Computed values

trigonal TiBaSe3 in P3m1, no. 156, substitutional As on the Se site (As_{Se}) (9-fold site), 16.7% As-doped
functional: r2SCANh
remark: doubtful
calculated widest gap near the Fermi level: 0.289 eV
calculated gap between filled and empty levels: 0.000 eV
net spin moment of the cell: 0.125 μB
largest spin moment on one atom: 0.022 μB
measured: undoped TiBaSe3 (P31c): band gap 0.2 eV (lowest absorption edge in polarised infrared transmission)

orthorhombic AlAu2(010) in Cmc2_1, no. 36, film thickness 4.4 Å
functional: r2SCAN meta-GGA
density of states within about 0.2 eV of the Fermi level: 0.298 states/eV per atom

orthorhombic SnCdTlKTe4(010) in I222, no. 23, film thickness 4.2 Å
functional: HISS
remark: doubtful: it includes the strain energy of another functional's geometry
surface energy: 0.18 J/m2

orthorhombic Si3GeC4 in Amm2, no. 38
functional: DFT (PBEsol)
bulk modulus: 197 GPa

monoclinic Ni2Ge3O8 in C2/m, no. 12
functional: rigid-ion Morse (force field)
volume: 10.4 Å³/atom

BaZn2AlSn in I4mm, (100) surface, 6.9 Å film
functional: r2SCAN+D3(BJ)+SOC
work function: 3.57 eV

tetragonal SnCdK2S4(100) in I-4, no. 82, film thickness 18.1 Å
functional: HISS
calculated smallest direct gap: 3.371 eV

orthorhombic SnRh6Mg5 in Cmmm, no. 65
functional: rev-vdW-DF2
density of states within about 0.4 eV of the Fermi level: 0.511 states/eV per atom

4H-AgI in P6_3mc, no. 186, free-standing 2D crystal, 1-layer
functional: PET-OMat-S+D3(BJ) (machine-learned potential)
cleavage energy: 0.27 J/m2

Ba6Os2N6O in R-3
functional: r2SCAN meta-GGA
density of states within about 0.4 eV of the Fermi level: 0.329 states/eV per atom
spin polarisation near the Fermi level: 64.70 %
largest spin moment on one atom: 0.459 μB

tetragonal TaLuO4 in I4_1/a, no. 88
functional: r2SCAN meta-GGA
volume: 11.9 Å³/atom
measured: TaLuO4 (P2/c): volume 11.92 Å³/atom (diffraction)

tetragonal CuPt5 in P4/mmm, no. 123
functional: HISS
density of states within about 0.4 eV of the Fermi level: 0.885 states/eV per atom

cubic ReSeTe(110) in F-43m, no. 216, film thickness 9.0 Å
functional: HSE06 hybrid DFT
work function: 5.05 eV

orthorhombic ZrPbF6 in Cmme, no. 67
functional: sX-LDA
calculated band gap: 6.42 eV

orthorhombic PtIr5Mo2 in Amm2, no. 38, substitutional Ti on the Mo site (Ti_{Mo}) (site 2 of 2), 1 of 8 replaced
functional: r2SCAN+SOC
remark: doubtful: it includes the strain energy of another functional's geometry
substitution energy: -2.16 eV

ZnO
functional: WC
volume: 11.7 Å³/atom
measured: volume 11.90 Å³/atom (293 K, diffraction)

cubic NiInGe in F-43m, no. 216, neutral vacancy on the In sublattice (V_{In}), relative to the pure elements, supercell of 24 atoms
functional: r2SCAN+rVV10
remark: doubtful
defect formation energy: 1.96 eV

orthorhombic Co2MoTi3Si3 in Amm2, no. 38, substitutional Hf on the Ti site (Hf_{Ti}) (site 2 of 2), 1 of 12 replaced
functional: DFT (PBEsol)
density of states within about 0.4 eV of the Fermi level: 0.564 states/eV per atom

monoclinic MoW3S5Te3 in Pm, no. 6, neutral vacancy on the S sublattice (V_{S}) (site 5 of 5), simulation box of 24 atoms
functional: TM
remark: doubtful
net spin moment of the cell: 0.125 μB
largest spin moment on one atom: 0.088 μB

orthorhombic NbHf2VO8 in Cmm2, no. 35, neutral vacancy on the O sublattice (v_{O}) (site 2 of 4), simulation box of 24 atoms
functional: DFT (PBEsol)
density of states within about 0.4 eV of the Fermi level: 0.356 states/eV per atom
spin polarisation near the Fermi level: 85.91 %
net spin moment of the cell: 6 μB
largest spin moment on one atom: 2.185 μB

Al2FeMn, thin (110)-oriented layer, approximately 8 Å thick, with Ru on the outermost Fe sites
functional: PBEsol+DMFT
calculated band gap: 0.00 eV

BaRh2GeP in I4mm, (100) surface, 4.0 Å film
functional: HSE12s+SOC
remark: doubtful
density of states within about 0.2 eV of the Fermi level: 0.489 states/eV per atom

tetragonal Pt3RuY4(110) in P4/mmm, no. 123, film thickness 4.8 Å
functional: optPBE-vdW
density of states within about 0.2 eV of the Fermi level: 0.750 states/eV per atom

monoclinic NbAlO4(001) in P2/c, no. 13, film thickness 12.2 Å
functional: MACE-MPA-0+D3(BJ) (machine-learned potential)
surface energy: 1.45 J/m2